At the LDA level, Cu$_{3}$TaSSe$_{3}$ [R3m] (remark: doubtful: it includes the strain energy of another functional's geometry) shows a formation energy of -0.5 eV per atom.
According to r2SCAN+D3(BJ)-ATM, KLaS2 [P63/mmc] has a formation energy of -2.3 eV per atom.
In experiments on WO2Cl2 (phase not stated), the formation enthalpy is -780 kJ/mol, or -1.62 eV/atom (298 K). According to rVV10, WO2Cl2 [Pmc21] has a formation energy of -1.8 eV per atom.
At the BLYP level, ScInF₆ [#225] (remark: doubtful: it includes the strain energy of another functional's geometry) shows a formation energy of -3.4 eV per atom.
According to r2SCAN+D3(BJ), Ga3TeSe2 [Cm] has a formation energy of -0.6 eV per atom.
According to TPSS, ZrNiCu$_{4}$ [F$\bar{4}$3m] (remark: doubtful: it includes the strain energy of another functional's geometry) has a formation energy of -0.2 eV per atom.
Experimentally, CaF2 (fluorite, Fm-3m) has a formation enthalpy of -1228 kJ/mol, or -4.2425 eV/atom (298.15 K). According to PET-MAD-S 1.6 (machine-learned potential), Ni2In-type CaF$_{2}$ has a formation energy of -4.1 eV per atom.
At the HSE06 level, Cd2MgS2Te [Imm2] shows a formation energy of -0.9 eV per atom.
According to HSE06, ZnGe [Cmc21] (remark: doubtful: it includes the strain energy of another functional's geometry) has a formation energy of 0.3 eV per atom.
According to r2SCAN, ZrTi$_{5}$Zn$_{2}$In$_{4}$ [I4mm] has a formation energy of -0.3 eV per atom.
At the rev-vdW-DF2 level, La$_{2}$Pd$_{2}$SnAs [P$\bar{6}$m2] shows a formation energy of -1.0 eV per atom.
At the PBEsol level, Pr2Zr2O5S2 [I4/mmm] shows a formation energy of -3.1 eV per atom.
At the r2SCAN+rVV10 level, HfNb5Au2 [P-4m2] shows a formation energy of -0.2 eV per atom.
At the r2SCAN level, In2Ga2P3As [R3m] shows a formation energy of -0.4 eV per atom.
According to HSE06, Na$_{2}$Ba$_{2}$BiSb [P$\bar{4}$m2] has a formation energy of -0.9 eV per atom.
According to WC, Cs$_{2}$NaAsBr$_{2}$Cl$_{4}$ [I4/mmm] has a formation energy of -1.7 eV per atom.
According to TM, CeHCl$_{2}$ [P6$_{3}$/mmc] (remark: doubtful: it includes the strain energy of another functional's geometry) has a formation energy of -1.8 eV per atom.
According to LDA, MgInAlO$_{4}$ [Imma] (remark: doubtful: it includes the strain energy of another functional's geometry) has a formation energy of -2.6 eV per atom.
According to MACE-MPA-0 (machine-learned potential), A15 Ti$_{3}$Pd has a formation energy of -0.4 eV per atom.
According to AM05, BaMgAg$_{2}$ [R$\bar{3}$m] has a formation energy of -0.2 eV per atom.
Experimentally, LiN3 (C2/m) has a formation enthalpy of 11 kJ/mol. According to LDA, LiN$_{3}$ [C2/m] has a formation energy of -0.5 eV per atom.
At the SOGGA11 level, Pb$_{6}$SiO$_{8}$ [F$\bar{4}$3m] (remark: doubtful: it includes the strain energy of another functional's geometry) shows a formation energy of -1.2 eV per atom.
According to r2SCAN, Ag$_{2}$Au$_{2}$Al [C2/m] has a formation energy of -0.2 eV per atom.
According to MACE-MPA-0 (machine-learned potential), ZrTa$_{2}$AlC$_{2}$ [P6$_{3}$mc] has a formation energy of -0.6 eV per atom.
According to vdW-DF3-opt2, PdPtAgGa [I4/mmm] has a formation energy of -0.4 eV per atom.
According to PBEsol, Ti6Cd2Cu [Fmmm] has a formation energy of -0.1 eV per atom.
At the PET-MAD-S 1.6 (machine-learned potential) level, CaPbTe2 [P4/mmm] shows a formation energy of -1.2 eV per atom.
According to vdW-DF-cx, Ba2SrPbS4 [P2/m] has a formation energy of -2.1 eV per atom.
Experiment gives CsPbI3 (Pnma) a formation enthalpy of -538.9 kJ/mol, or -1.117 eV/atom (solution calorimetry in DMSO). At the LDA level, CsPbI$_{3}$ [Cmcm] (remark: doubtful: it includes the strain energy of another functional's geometry) shows a formation energy of -1.3 eV per atom.
According to PBEsol, Pb3SnS2Se2 [Cmmm] has a formation energy of -0.5 eV per atom.
According to r2SCAN, Ba6SSe3Te2 [C2/m] has a formation energy of -2.3 eV per atom.
At the PBEsol level, LuFeO$_{3}$ [R$\bar{3}$c] (remark: doubtful) shows a formation energy of -2.4 eV per atom.